According to rVV10, SnGe3Se4 [P3m1] has a ρ_calc of 4.810 g/cc, an average nearest-neighbour interatomic distance of 2.647 Å, a length of lattice vector a of 7.725 Å, a lattice constant c of 4.358 Å and an average distance from the Se site to its 3 nearest neighbors of 2.675 Å.

At the SCAN level, Sc2AuIn [P4/mmm] (at 1 GPa) (remark: doubtful) shows a ⟨vF⟩ of 4.240 10⁵ m/s.

At the DFT-PBEsol level, tetragonal ordered Mg0.5Cd0.5O [I-42d] shows an effective mass of electrons of 0.23 m₀.

At the DFT-r2SCAN level, monoclinic In2Ir [C2/m] (+3% equibiaxial strain in (001)) shows a D(E) averaged from about 0.2 eV below to about 0.2 eV above EF of 0.458 states/eV per atom and a mean in-plane stress σ∥ (positive = tensile) of 2.547 GPa.

At the DFT-PBEsol level, orthorhombic Au6GaSiSr4 [Fmm2] shows a V/N of 24.1 Å3/atom.

According to DFT-HSE06, trigonal As3Ga2In4P3 [P3m1] has a lowest optical-branch frequency at the BZ center (negative for an imaginary mode) of 34.02 cm^-1.

At the MACE-MPA-0 (machine-learned potential) level, Nb2TaVC4 [R-3m] shows a second-order elastic constant C44 of 222.2 GPa, an isotropic Poisson ratio (VRH) of 0.257, a longitudinal sound velocity vl (polycrystalline) of 8.030 km/s, a speed of sound (shear waves, polycrystal) of 4.590 km/s and a Debye temperature from elastic constants of 686.5 K.

At the DFT-HSE06 level, tetragonal FH2Tl3 [I4/mmm] (remark: doubtful: it relaxed to a cell whose proportions differ from the given one's by over 8%) shows a V/N of 25.1 Å3/atom.

At the DFT-PBEsol level, trigonal O6RuSrTe [P312] (at 5 GPa) (remark: without LO-TO splitting) shows a highest phonon wavenumber at q = 0 (without LO–TO splitting) of 682 cm^-1.

According to PBEsol+DMFT, orthorhombic CuFe2Pd4Pt [Cmmm] has a theoretical energy gap of 0.00 eV.

At the r2SCAN+D3(BJ) level, GeP [R-3m] (on the lattice of SiP) shows an average nearest-neighbour interatomic distance of 2.298 Å and an average distance from the Ge site to its 4 nearest neighbors of 2.331 Å.

According to r2SCAN+SOC, monoclinic AuPtSr8 [C2/m] has a V/N of 47.5 Å3/atom.

According to GW (G0W0@PBEsol), trigonal F6GeLiRb [P312] has a theoretical energy gap of 10.89 eV.

At the PET-OMAD-S (machine-learned potential) level, cubic Br6STl2 [Fm-3m] shows a polycrystalline shear modulus in the Voigt-Reuss-Hill approximation of 9.42 GPa, a Young's modulus (Voigt–Reuss–Hill average) of 24.52 GPa, a second-order elastic constant C11 of 29.22 GPa, a second-order elastic constant C12 of 16.30 GPa, a second-order elastic constant C44 of 12.13 GPa and a Γ-point frequency of the computational cell's topmost phonon branch of 302.1 cm^-1.

At the PET-OMAD-S (machine-learned potential) level, rhombohedral AsAuSi [R3m] (uniaxially strained by +1.5% along [11-20]) shows a V/N of 22.4 Å3/atom.

According to DFT-r2SCAN, tetragonal BeGe2MgSb4 [I-4] has a theoretical smallest direct gap of 0.506 eV.

According to DFT-r2SCAN, orthorhombic Mg2NiO3 [Immm] has a maximum spin magnetic moment on a single atom of 1.636 μ_B.

According to r2SCAN+SOC, cubic BaFeO3 [Pm-3m] has a net spin moment of 0.80 μB/atom. Measurements on BaFeO3 (Pm-3m) find a saturation moment per atom of 0.7 μB (cubic perovskite, powder, in a saturating field, magnetisation).

At the WC level, rhombohedral F6GaMn [R-3] shows a D(E) averaged from about 0.2 eV below to about 0.2 eV above EF of 0.420 states/eV per atom, an electron spin polarization in an energy window around EF of 100 % and a maximum spin magnetic moment on a single atom of 3.602 μ_B.

At the DFT-r2SCAN level, monoclinic MoPt2S6 [C2/m] (remark: doubtful: it includes the strain energy of another functional's geometry) shows a formation energy from the elements of -0.47 eV per atom.

At the DFT-PBEsol level, tetragonal MoNi4 [I4/m] shows a formation energy from the elements of -0.11 eV per atom.

According to DFT-r2SCAN, RbK2ReO4 [I-4] (-1.6% biaxial strain in the (001) plane) has a V/N of 19.2 Å3/atom.

At the SCAN+rVV10 level, GeTe2 [I4/mmm] shows a V/N of 29.3 Å3/atom.

At the DFT-r2SCAN level, orthorhombic Ga3Ge4Mn4Zn [Amm2] shows a formation energy from the elements of -0.11 eV per atom.